Computed values

Compound	Space group	Theory	Remark	net spin moment [Bohr magnetons per atom]	experiment
Ca3FeSi2O8	Pmc2_1, #26	r2SCAN+U	-	0.00	-
Li3Nb4VO12	P1, #1	r2SCAN	the magnetic order is undecided	0.10	-
Ho2Tm2Co3	R-3m	r2SCAN	4f moments left out	0.00	-
GdCo3B2	P6/mmm, #191	r2SCAN	the magnetic order is undecided	0.00	saturation moment per atom 1.08 μB
Mn3AlC	Pm-3m	r2SCAN	-	0.00	saturation moment per atom 0.75 μB (cubic perovskite)
chalcopyrite AgInTe2	-	HSE06+D3	-	0.00	-
MnGa4O8	C2/m	r2SCAN	the magnetic order is undecided	0.23	-
CoSn(BO3)2	R-3, #148	r2SCAN+U	the magnetic order is undecided	0.30	saturation moment per atom 0.213 μB (powder, in a saturating field, 1.8 K, saturation magnetization in fields up to 14 T)
V8InC4	C2/m, #12	r2SCAN	-	0.00	-
Ho3VO6	R-3	r2SCAN+U	4f moments left out; the magnetic order is undecided	0.00	-
MnAuSn	F-43m	r2SCAN	-	1.40	saturation moment per atom 1.267 μB (saturation magnetisation)
MgRh6GeAs3	P-6m2, #187	r2SCAN+rVV10	-	0.00	-
MgCd4O5	P-6m2, #187	r2SCAN	-	0.00	-
Cd4TeSeS2	I-4, #82	HSE06	-	0.00	-
CaPd5Ge	P4/mmm	r2SCAN	-	0.00	-
Sn2TeI2	R-3m	HSE06+D3	-	0.00	-
Ba2MgGe2O7	P-421m	r2SCAN+U	-	0.00	-
CuGa5S8	C2, #5	r2SCAN	-	0.00	-
MgB2	I4_1/amd, #141	r2SCAN+rVV10	-	0.00	-
ErO(NO3)	Aem2	r2SCAN	4f moments left out	0.00	-
Cu3Ga3SiSe8	P-4, #81	r2SCAN	-	0.00	-
La3Pd5	Cmcm, #63	r2SCAN	-	0.00	-
LaAgTe2	P3m1, #156	r2SCAN	-	0.00	-
YPtGa	Pnma, #62	r2SCAN	-	0.00	-
Cd2GeSe4	I-4	r2SCAN+rVV10	-	0.00	-
Nb5Se2	I4/mmm, #139	r2SCAN+rVV10	-	0.00	-
Na3WN3	Cc	r2SCAN	-	0.00	-
TiTa2AlC2	P6_3/mmc, #194	r2SCAN	-	0.00	-
Ag2CdSnTe4	I-42m, #121	r2SCAN	-	0.00	-
Zn3Te2Se	Imm2, #44	r2SCAN+rVV10	-	0.00	-
KVTeO6	P-31c, #163	r2SCAN	-	0.00	-
Y3GaO	Cmcm, #63	r2SCAN	-	0.00	-